First-principles data

At the HSE06 hybrid DFT level, KCdCl<sub>3</sub> (Pnma) shows a calculated minimum direct band gap of 5.23 eV.
At the HSE06 hybrid DFT level, Mg<sub>2</sub>HfTe<sub>4</sub> (Cmmm) shows a calculated minimum direct band gap of 0.90 eV.
At the HSE06 hybrid DFT level, ordered In<sub>0.5</sub>Ga<sub>1.5</sub>O<sub>3</sub> (Cm) shows a calculated minimum direct band gap of 3.68 eV and a bandgap calculated with spin–orbit coupling (SOC) of 3.38 eV. As measured, In0.5Ga1.5O3 (alloy) has a band gap of 4.55 eV (film). As measured, In0.5Ga1.5O3 (alloy, monoclinic beta-Ga2O3 type (dominant), C2/m) has a band gap of 4.55 eV (film).
At the r2SCAN meta-GGA level, CaHfO<sub>3</sub> (Cmcm) shows a calculated minimum direct band gap of 3.81 eV.
According to HSE06 hybrid DFT, Be(NO<sub>3</sub>)<sub>2</sub> (I-42d) has a calculated minimum direct band gap of 5.87 eV.
At the HSE06 hybrid DFT level, TlYSe<sub>2</sub> (R-3m) shows a calculated minimum direct band gap of 2.60 eV and a bandgap calculated with spin–orbit coupling (SOC) of 1.66 eV.
According to HSE06 hybrid DFT, TlInGa<sub>2</sub>N<sub>4</sub> (I-42m) has a calculated minimum direct band gap of 0.74 eV and a bandgap calculated with spin–orbit coupling (SOC) of 0.74 eV.
At the HSE06 hybrid DFT level, delafossite CuInO2 (R-3m) shows a calculated minimum direct band gap of 2.64 eV and a bandgap calculated with spin–orbit coupling (SOC) of 1.68 eV.